Calculated properties

1. AgCuCdSiSe₄ (I4̄, tetragonal), substitutional Bi on the Cd site (BiCd), 1 of 4 replaced: DFT (r2SCAN) (remark: doubtful) net μ_spin per cell 0.185 Bohr magnetons, highest spin magnetic moment among all atomic sites 0.068 Bohr magnetons
2. Fe₂Pd₃Au (P4/mmm, tetragonal): PBEsol+DMFT maximum long-time d-shell magnetic moment in the paramagnetic phase 2.853 Bohr magnetons, largest instantaneous d-shell moment m_inst 2.981 Bohr magnetons
3. NaBGeO₄(100) surface (I4̄, tetragonal), thickness t = 7.2 Å: DFT (r2SCAN) VBM depth below vacuum 5.28 eV
4. VSe (P63/mmc), P substituting for V, 1 in 18: HSEsol (remark: not the ground state) net μ_spin per cell 50 Bohr magnetons, highest spin magnetic moment among all atomic sites 2.681 Bohr magnetons
5. Fe₂PtNi₅ (R3m, rhombohedral), substitutional Ru on the Fe site (RuFe) (next to 6 Fe and 6 Ni), 25% Ru-doped: DFT-PBEsol density of electronic states g(E) within roughly 0.4 eV on either side of the Fermi level 1.327 states/eV per atom, spin polarisation in the vicinity of the Fermi level -40.95 %, net μ_spin per cell 13.96 Bohr magnetons, highest spin magnetic moment among all atomic sites 2.715 Bohr magnetons
6. HfNb5C4 (P-1): rev-vdW-DF2 density of electronic states g(E) within roughly 0.4 eV on either side of the Fermi level 0.449 states/eV per atom
7. Sn₂TeSeO₁₀ (C2, monoclinic): PBEsol+D3(BJ) electron effective mass 0.44 mₑ
8. K₂H₂VOF₅ (C2/c, monoclinic), substitutional Mn on the vanadium site (Mn_V), 1 of 4 replaced: DFT (r2SCAN) substitution energy E_sub 1.86 eV
9. LiAgPb₂Cl₆ (R3, rhombohedral), substitutional S on the Cl site (SCl) (site 2 of 2), 1 of 18 replaced: N12 net μ_spin per cell 1 Bohr magnetons, highest spin magnetic moment among all atomic sites 0.306 Bohr magnetons
10. SrH₁₂O₆Cl₂ (P321, trigonal), substitutional Se on the Cl site (SeCl), 1 of 4 replaced: DFT-PBEsol net μ_spin per cell 1 Bohr magnetons, highest spin magnetic moment among all atomic sites 0.470 Bohr magnetons
11. NaAuC₂(110) surface (P4/mmm, tetragonal), thickness t = 13.1 Å: DFT (LDA) VBM depth below vacuum 5.61 eV
12. Be₂HgZnS₄(010) surface (Cm, monoclinic), thickness t = 9.2 Å: hybrid DFT (HSE06) theoretical smallest direct gap 3.163 eV
13. Fe2CoPd3 (P4/mmm): EAM (force field) (remark: without LO-TO splitting) highest optical phonon frequency at Γ 250 cm-1
14. InAl2As3 (Cc), Ge substituting for In, 1 in 8: DFT (r2SCAN) lattice constant a 7.098 Å, cell length b 12.37 Å, cell parameter along the c axis 7.089 Å, mean dopant-site bond length (CN = 4) 2.555 Å, lattice volume change on a per-atom basis -0.329 %
15. Ca₂PtGe₂ (C2/m, monoclinic), substitutional Sn on the Ge site (SnGe) (4-fold site), 1 of 12 replaced: DFT-PBEsol density of electronic states g(E) within roughly 0.4 eV on either side of the Fermi level 0.429 states/eV per atom
16. Mo3VS5Se3 (P3m1), neutral Mo vacancy (site 1 of 3), 36-atom cell: PBEsol+DMFT maximum long-time d-shell magnetic moment in the paramagnetic phase 0.514 Bohr magnetons, largest instantaneous d-shell moment m_inst 1.841 Bohr magnetons
17. Ag₄Si (Cc, monoclinic), substitutional Al on the Si site (AlSi), 1 of 6 replaced: hybrid DFT (HSE06) substitution energy E_sub 0.03 eV
18. SrFe₂PAs (I4mm, tetragonal), substitutional Ga on the As site (GaAs), 1 of 5 replaced: DFT (LDA) density of electronic states g(E) within roughly 0.4 eV on either side of the Fermi level 0.733 states/eV per atom
19. GeSe₂ (I4̄2d, tetragonal): hybrid DFT (HSE06) lattice constant a 6.013 Å, cell parameter along the c axis 9.518 Å; vs lab value: a = 5.731, c = 9.691 Å (powder X-ray diffraction)
20. Ga₃AlP₄ (P3m1, trigonal), neutral Ga vacancy (VGa) (site 6 of 6), simulation box of 48 atoms: DFT (r2SCAN) (remark: doubtful) net μ_spin per cell 0.983 Bohr magnetons
21. AuNiSb (F4̄3m, cubic), substitutional Pt on the Au site (PtAu), 1 of 8 replaced: DFT (r2SCAN) density of electronic states g(E) within roughly 0.4 eV on either side of the Fermi level 0.542 states/eV per atom
22. Mg₂Ag₃In(101̄0) surface (P3̄m1, trigonal), thickness t = 12.2 Å: hybrid DFT (HSE06) (remark: doubtful) electron work function 3.69 eV
23. Rh₂Pt₅(100) surface (C2/m, monoclinic), thickness t = 8.6 Å: DFT (r2SCAN) E_surf 2.30 J/m²
24. SrTcO₃(100) surface (C2/m, monoclinic), thickness t = 6.1 Å: hybrid DFT (HSE06) theoretical E_gap 1.90 eV